crystal  space group  measured  method  shear modulus G [GPa]  Young modulus [GPa]
trigonal Sc<sub>4</sub>Nb<sub>2</sub>C<sub>3</sub>O<sub>3</sub>  P-3m1, no. 164  -  DFT (r2SCAN)  145  354
Ce2ReOs3  P63/mmc  -  DFT (r2SCAN)  21  60
rhombohedral Mo<sub>2</sub>CrB<sub>6</sub>  R-3m, no. 166  -  DFT (r2SCAN)  225  532
Ni12Ga7GeAs4  P-6m2  -  DFT (r2SCAN)  62  162
tetragonal MgBe<sub>2</sub>WN<sub>4</sub>  I-42m, no. 121  -  r²SCAN+rVV10  91  232
FeAsO3  R-3  -  r²SCAN+U+rVV10  29  73
rhombohedral Sc<sub>2</sub>Co<sub>4</sub>H  R3m, no. 160  -  DFT (r2SCAN)  50  134
cubic Hf<sub>3</sub>FeCo<sub>2</sub>N  Fd-3m, no. 227  -  DFT (r2SCAN)  113  282
RbFeO2  Pbca  -  r²SCAN+U  27  69
NaBa2Fe3O7  P-421m  -  r²SCAN+U  32  87
rhombohedral W<sub>7</sub>Mo  R-3m, no. 166  -  DFT (r2SCAN)  155  400
Ti5Si3  I4/mcm  Ti5Si3 (P63/mcm): shear modulus 96 GPa (single crystal, Hill average of elastic constants measured by resonance), Young's modulus 234 GPa (single crystal, Hill average of elastic constants measured by resonance)  DFT (r2SCAN)  81.7  207
tetragonal Cu<sub>5</sub>MgO<sub>8</sub>  I-4m2, no. 119  -  r²SCAN+U  65  174
triclinic Fe<sub>3</sub>Si<sub>4</sub>O<sub>12</sub>  P-1, no. 2  -  r²SCAN+U  31  81
IrPtInSb  Pmn21  -  DFT (r2SCAN)  49  132
Mg3MoN4  C2  -  DFT (r2SCAN)  114  275
HfNb3Fe8  P3m1  -  DFT (r2SCAN)  93  235
monoclinic SbO<sub>2</sub>F  C2/c, no. 15  -  DFT (r2SCAN)  71  159
P2O5  P21/m  P2O5 (amorphous): shear modulus 12.1 GPa, Young's modulus 31.4 GPa  r²SCAN+rVV10  27  65
rhombohedral La<sub>2</sub>CuAlO<sub>6</sub>  R-3, no. 148  -  r²SCAN+U  84  217
orthorhombic Pd<sub>3</sub>Hg<sub>5</sub>Te  Pnma, no. 62  -  r²SCAN+rVV10  26  71
Lu2Ta3ReRu8OsSn5  I-4m2  -  DFT (r2SCAN)  118  301
ZrTiVMn2Ni  Cm  -  DFT (r2SCAN)  69  171
MnIr6AlB  F-43m  -  DFT (r2SCAN)  134  346
monoclinic ZnV<sub>5</sub>(PO<sub>4</sub>)<sub>4</sub>  C2/m, no. 12  -  r²SCAN+U  77  198
cubic LiPdH<sub>3</sub>  Pm-3m, no. 221  -  DFT (r2SCAN)  42  109
rhombohedral Ge<sub>4</sub>As<sub>2</sub>S  R-3m, no. 166  -  r²SCAN+rVV10  47  114
hexagonal La2O3  P-3m1  -  DFT (r2SCAN)  43  115
tetragonal NdMn<sub>2</sub>SnSi  I4mm, no. 107  -  DFT (r2SCAN)  48  118
Ta2Co3Ge  P63/mmc  -  DFT (r2SCAN)  109  280
cubic GaV<sub>3</sub>O<sub>6</sub>  Ia-3, no. 206  -  r²SCAN+U  88  233
triclinic Fe<sub>9</sub>O<sub>11</sub>(OH)<sub>4</sub>Br  P1, no. 1  -  r²SCAN+U+rVV10  24  63